Computed values

HSE06 gives the (0 1 0) surface plane of Cs2AgNbS4 (cesium silver niobium sulfide) [Fddd, orthorhombic] (slab thickness = 10.6 Å) a calculated band gap of 2.47 eV.
HSE06 gives the (1 1 0) surface plane of MnP-type iridium monosilicide [Pnma, orthorhombic] (slab thickness = 9.8 Å) a density of states within about 0.2 eV of the Fermi level of 0.223 states/eV per atom.
r2SCAN+rVV10 predicts that a lead substitutional on scandium in Y2ScAlO6 (yttrium scandium aluminum oxide) [R-3, rhombohedral] (sublattice concentration 1/4) has a net spin moment of the cell of 1 μB and a largest spin moment on one atom of 0.267 μB.
HSE12s predicts that a phosphorus substitutional on sulfur (site 3 of 3) in Zn6S5Te [R3, rhombohedral] (sublattice concentration 1/20) (remark: doubtful) has a net spin moment of the cell of 1 μB.
MACE-MPA-0 (machine-learned potential) gives neutral interstitial indium in Mg7In intermetallic [C2/m, monoclinic] (Mg-rich limit, 32-atom supercell) a formation energy of 1.55 eV.
HSE06 gives Sr3CoC3N3 [P63/m] a calculated band gap of 1.74 eV.
LDA predicts that Mg2Rh5NiB2 (magnesium rhodium nickel boride) [P4/mbm, tetragonal] has a density of states within about 0.4 eV of the Fermi level of 0.713 states/eV per atom, a spin polarisation near the Fermi level of -22.00 % and a largest spin moment on one atom of 0.616 μB.
OFR2 gives MgPt2Al intermetallic [P4/mmm, tetragonal] (remark: doubtful: it includes the strain energy of another functional's geometry) a formation energy of -0.96 eV per atom.
HSE12 gives Ru substituting for Fe in hexagonal FeGe [P6/mmm] (1 in 18) a density of states within about 0.4 eV of the Fermi level of 0.291 states/eV per atom, a spin polarisation near the Fermi level of 8.10 %, a net spin moment of the cell of 43.8 μB and a largest spin moment on one atom of 2.841 μB.
PET-MAD-S 1.6 (machine-learned potential) gives AlBAs2 [R3m, rhombohedral] a volume of 18.2 Å³ per atom.
HSE06 predicts that Sc3Pt4In intermetallic [R-3m, rhombohedral] (remark: doubtful: it includes the strain energy of another functional's geometry) has a formation energy of -1.26 eV per atom.
GW (G0W0@r2SCAN) gives a neutral O vacancy (site 1 of 3) in BaSrGa4O8 [Imm2] (28-atom cell) a calculated widest gap near the Fermi level of 4.875 eV and a calculated gap between filled and empty levels of 4.875 eV.
r2SCAN predicts that CsMgZn3P3 (cesium magnesium zinc phosphide) [Pmm2, orthorhombic] has a volume of 22.2 Å³ per atom.
PBEsol predicts that the (010) surface of CdZn4S3Te2 [Imm2] (8.1 Å film) has an ionization energy of 4.88 eV.
HSE06 predicts that a cobalt substitutional on niobium (4-fold site) in γ-Nb4N3 (x_Co = 5%) (remark: doubtful: the cell isn't fully relaxed) has a density of states within about 0.4 eV of the Fermi level of 0.299 states/eV per atom, a spin polarisation near the Fermi level of -3.05 %, a net spin moment of the cell of 1.885 μB and a largest spin moment on one atom of 2.005 μB.
PBEsol gives Y2AsSb [P63/mmc] a density of states within about 0.2 eV of the Fermi level of 0.203 states/eV per atom, a shear modulus (Hill average) of 43.42 GPa, a Young's modulus (Hill average) of 108.8 GPa, an elastic constant C11 of 112.2 GPa, an elastic constant C12 of 45.11 GPa and an elastic constant C13 of 54.32 GPa.
LDA gives a neutral silver vacancy in AgSn4 intermetallic [C2/m, monoclinic] (simulation box of 30 atoms) a density of states within about 0.4 eV of the Fermi level of 0.437 states/eV per atom.
HSE06 predicts that SrCuGe (strontium copper germanide) [P-6m2, hexagonal] (remark: doubtful) has a density of states within about 0.4 eV of the Fermi level of 0.424 states/eV per atom.
LDA predicts that cubic aluminum phosphide has a calculated band gap of 1.42 eV. Experiment gives it a band gap of 2.45 eV (zincblende, 298 K, indirect).
PBEsol+SOC predicts that the (0001) surface plane of CoNi2 intermetallic [P-3m1, trigonal] (slab thickness = 18.0 Å) has a density of states within about 0.2 eV of the Fermi level of 1.264 states/eV per atom, a largest spin moment on one atom of 1.720 μB and a largest orbital moment on one atom, in size of 0.074 μB.
PBEsol gives ordered In0.2Ga0.2Al0.6Sb [Cm, monoclinic] a volume of 30.2 Å³ per atom.
r2SCAN+D3(BJ) gives the (0 1 0) surface plane of ordered Mg0.2Zn0.8O [Immm, orthorhombic] (slab thickness = 6.4 Å) an electron affinity of 3.33 eV. Measurements on Mg0.2Zn0.8O (P63mc) find an electron affinity of 3.7 eV (film, UPS and UV-vis Tauc gap).
LDA predicts that a neutral S vacancy (site 3 of 5) in Cd6HgS5Se2 [R3m] (42-atom cell, from the pure elements) (remark: doubtful: it includes the strain energy of another functional's geometry) has a formation energy of 3.23 eV.
r2SCAN gives the (11-20) surface plane of Nb2Co3Zn2 intermetallic [R-3m, rhombohedral] (slab thickness = 10.5 Å) a mean distance to the nearest neighbour of 2.422 Å, a distance between the film's outermost nuclei of 8.482 Å and a shortest distance between two atoms of 2.377 Å.
DD-RSH-CAM predicts that a rhodium substitutional on yttrium in M'-yttrium tantalate (sublattice concentration 1/4) has a calculated widest gap near the Fermi level of 5.459 eV and a calculated gap between filled and empty levels of 5.459 eV. Experiment gives YTaO4 (P2/c) an optical gap of 5.1 eV (at an unstated temperature, from absorption and luminescence, on a powder).
PBEsol predicts that a tantalum substitutional on titanium in dititanium carbide [I41/amd, tetragonal] (sublattice concentration 1/16) has a density of states within about 0.4 eV of the Fermi level of 0.532 states/eV per atom.
HSE06 gives the (1 0 0) surface plane of CuThAsO [P4/nmm, tetragonal] (slab thickness = 7.9 Å) (remark: doubtful: it includes the strain energy of another functional's geometry) a surface energy of 1.39 J/m².
HSE06 gives the (0 0 1) surface plane of CoGeTe [Pbca, orthorhombic] (slab thickness = 11.0 Å) a calculated smallest direct gap of 1.025 eV. Experiment gives bulk CoGeTe (orthorhombic, Pbca) a band gap of 0.6 eV (approximate).
HSEsol gives the (10-10) surface of Zr6Ga2Al [P-62m] (6.5 Å film) (remark: doubtful: it includes the strain energy of another functional's geometry) a surface energy of 2.15 J/m².
r2SCAN+D3(BJ)-ATM gives the (1 1 0) surface plane of BaSr2Pd2 intermetallic [Cmc21, orthorhombic] (slab thickness = 13.2 Å) a density of states within about 0.2 eV of the Fermi level of 0.485 states/eV per atom.
HSEsol gives a freestanding sheet of ZrNbTe4 (zirconium niobium telluride) [C2/m, monoclinic] (2-layer) a density of states within about 0.2 eV of the Fermi level of 0.453 states/eV per atom.
PBEsol+DMFT predicts that the (0 1 0) surface plane of double perovskite RhZnLa2O6 (slab thickness = 5.7 Å) has a largest lasting moment of a d shell in the paramagnet of 0.732 μB and a largest instantaneous moment of a d shell of 1.393 μB.